Benchmark for Cs2NaBiF6 (Fm-3m)

Lattice constant a. Calculations give 8.926 Å with DFT (LDA). Experiment gives 9.19 Å (diffraction).

Volume. Calculations give 19.11 Å³/atom with DFT-r2SCAN, 17.78 Å³/atom with DFT (LDA), 20.22 Å³/atom with CHGNet 0.3.0 (machine-learned potential) and 19.34 Å³/atom with optB88-vdW. Measurements give 19.40 Å³/atom (diffraction).